| Formula | Space group | System | observed | Functional | Remark | Result |
|---|---|---|---|---|---|---|
| GaPt<sub>2</sub>Mg<sub>4</sub>Ge | #187 | - | - | r²SCAN | - | rigidity modulus 59 GPa; Young's modulus 148 GPa |
| BiGa2Se4 | P4/nnc | - | - | Boltzmann equation in r2SCAN+rVV10 | - | Wigner coherence term as a fraction of the total lattice thermal conductivity at room temperature (r2SCAN, Boltzmann transport) 4.45 %; r2SCAN Boltzmann-transport lattice thermal conductivity anisotropy (highest/lowest direction) at room temperature 2.12; lattice contribution to the thermal conductivity along the least conducting axis at room temperature, calculated by solving the BTE with the r²SCAN functional 2.23 W/m-K; ⟨Γ/ω⟩ (phonon BTE, r2SCAN, 300 K) 1.28 %; Tr(κ<sub>L</sub>)/3 at room temperature from DFT (r2SCAN) and the Boltzmann transport equation 3.07 W/m-K |
| rock salt lead polonide | - | - | - | r²SCAN | without spin-orbit coupling | calculated band gap 0.64 eV |
| Rh<sub>3</sub>Sr<sub>4</sub>C<sub>5</sub> | #12 | - | - | GGA-PBEsol | - | magnetic moment per atom 0.00 μ_B/atom |
| Dy2Ti2O5S2 | I4/mmm | - | - | r2SCAN+rVV10 | - | mass density 5.81 g/cm³; ΔE vs. competing phases -29 meV/atom |
| Li2O | Fm-3m | - | highest zone-centre phonon 520 cm⁻¹ (antifluorite, powder, Raman spectroscopy) | HSE | without LO-TO splitting | top zone-centre optical mode 542 cm^-1 |
| SmPdZn | P-62m | - | - | r²SCAN | 4f levels left out | calculated band gap 0.00 eV |
| TiCuTlS<sub>3</sub> | #11 | - | - | Boltzmann equation in r2SCAN+rVV10 | - | Wigner coherence term as a fraction of the total lattice thermal conductivity at room temperature (r2SCAN, Boltzmann transport) 14.00 %; r2SCAN+rVV10 anisotropy ratio (max/min) of the lattice thermal conductivity at room temperature 2.97; κ<sub>lat</sub> along the lowest-conductivity axis (T = 300 K, r2SCAN+rVV10) 0.79 W/m-K; average frequency-normalised phonon broadening at room temperature from r2SCAN including dispersion interactions 4.4 %; Tr(κ<sub>L</sub>)/3 at room temperature from DFT (r2SCAN) and the Boltzmann transport equation 1.39 W/m-K |
| Ni<sub>2</sub>Co<sub>15</sub>Ce<sub>2</sub> | #166 | - | - | r²SCAN | - | average volume per atom 12.8 Å³/atom |
| CuPd<sub>7</sub> | #225 | - | - | OFR2 | - | ΔH<sub>f</sub> -0.04 eV/atom |
| Hf2O | Pnnm | (100) surface | - | r²SCAN | - | specific surface energy 1.91 J/m^2 |
| CdI2-type nickel dioxide | - | - | - | r2SCAN+U | - | mass density 4.89 g/cm³; ΔE vs. competing phases 144 meV/atom |
| NaCl-type lanthanum monoselenide | - | - | resistivity 54.1 μΩ cm | r²SCAN | - | ρ(300 K) 22.1 μΩ cm |
| ordered Ga<sub>0.75</sub>Al<sub>0.25</sub>P | #121 | - | - | Boltzmann equation in the hybrid HSE06 | - | relative coherence contribution to the lattice thermal conductivity at room temperature (BTE, HSE06) 0.00 %; κ<sub>L</sub>,max/κ<sub>L</sub>,min at room temperature (HSE06, BTE) 1.01; smallest principal value of the HSE06 BTE lattice thermal conductivity tensor at room temperature 57.99 W/m-K; phonon ⟨Γ/ω⟩ at room temperature (HSE06, BTE) 0.60 %; κ<sub>l</sub>,avg (HSE06, T = 300 K) 58.3 W/m-K |
| Ni<sub>3</sub>YSi<sub>2</sub> | #191 | - | - | r²SCAN | - | average volume per atom 13.7 Å³/atom |
| MoCa<sub>2</sub>O<sub>4</sub> | #61 | - | - | Boltzmann equation in r2SCAN+U | without scattering by spins | κ<sub>lat</sub> anisotropy ratio (max/min) at room temperature from BTE calculations using r2SCAN with a Hubbard U correction 1.23; lattice thermal conductivity along the least conductive direction at room temperature (BTE, r2SCAN+U) 5.11 W/m-K; κ<sub>l</sub>,avg at room temperature from r²SCAN+U 5.71 W/m-K |
| Sn<sub>3</sub>Bi<sub>2</sub>Te<sub>6</sub> | #166 | - | - | r2SCAN+rVV10 | - | rigidity modulus 23 GPa; Young's modulus 58 GPa |
| WNb<sub>2</sub>Ba<sub>4</sub>O<sub>12</sub> | #166 | - | - | r2SCANh | - | calculated smallest valence-to-conduction band separation at the same k-point 3.99 eV; calculated SOC-corrected band gap 3.92 eV; mass density 6.77 g/cm³; ΔE vs. competing phases 18 meV/atom |
| zircon-type ZrSiO<sub>4</sub> | - | - | - | derived from first-order quasi-harmonic phonons in HSE06 (with r2SCAN's k-mesh correction) | - | absolute difference between the HSE06 mean linear thermal expansion coefficient from 300 to 1000 K and 5 × 10⁻⁶/K 0.97 ppm/°C |
| Sc<sub>5</sub>P<sub>3</sub> | #193 | - | - | r2SCAN+rVV10 | - | rigidity modulus 75 GPa; Young's modulus 182 GPa |
| AuDy₅Tl₄ | P4/mmm | (215) surface | - | GGA-PBEsol | - | E<sub>vac</sub> − E<sub>F</sub> 3.43 eV |
| Y<sub>4</sub>Ba<sub>3</sub>O<sub>9</sub> | #155 | - | Y4Ba3O9 (R3): band gap 5.59 eV (powder, diffuse reflectance) | r2SCAN0 | - | calculated band gap 5.82 eV |
| barium zincate | #152 | - | - | G0W0 from r2SCAN (with r2SCAN's spin-orbit coupling added) | - | calculated energy difference between the lowest direct and fundamental quasiparticle gaps (G₀W₀ including spin–orbit coupling) 0.02 eV |
| ordered RbIn<sub>0.5</sub>Al<sub>0.5</sub>F<sub>3</sub> | #225 | - | - | HSE | - | calculated smallest valence-to-conduction band separation at the same k-point 5.38 eV; mass density 4.00 g/cm³; ΔE vs. competing phases 61 meV/atom |
| YCu4Si2 | Cmmm | - | - | r²SCAN | - | mass density 6.55 g/cm³; ΔE vs. competing phases 35 meV/atom; cohesive energy 4.56 eV/atom; total density of states (TDOS) at E<sub>F</sub> 0.27 per eV per atom |
| In<sub>3</sub>TlS<sub>5</sub> | #12 | - | - | HSE | - | calculated band gap 2.54 eV |
| Zr2Ag | I4/mmm | spin-orbit: if heavy | - | linear response in r2SCAN | - | electron-phonon coupling parameter λ<sub>el</sub>-ph 0.35 |
| molybdenum ditelluride | #160 | - | MoTe2 (2H): band gap 1.0 eV (bulk, approximate value); MoTe2 (P63/mmc): smallest direct gap 1.06 eV (spectroscopic ellipsometry) | QSGW with the vertex | - | vertex-corrected QSGW band gap 0.82 eV; smallest direct gap in vertex-corrected quasiparticle self-consistent GW 1.44 eV |
| GaFeMgO<sub>4</sub> | #91 | double counting: following, bands: pbesol, kelvin: 600, wavelength: 633 | - | PBEsol+DMFT at 600 K with no U on the anions, paramagnetic, at long wavelengths | - | n(ω→0) from DMFT 1.938 |
| Zr<sub>2</sub>Cd<sub>3</sub>O<sub>7</sub> | #36 | - | - | HSE | - | magnetic moment per atom 0.00 μ_B/atom |
| ordered Cd<sub>0.25</sub>Zn<sub>0.75</sub>S | #121 | - | - | HSE | - | magnetic moment per atom 0.00 μ_B/atom |
| As2TeS2 | C2/m | (100) surface | - | r2SCAN+rVV10 | - | specific surface energy 0.20 J/m^2 |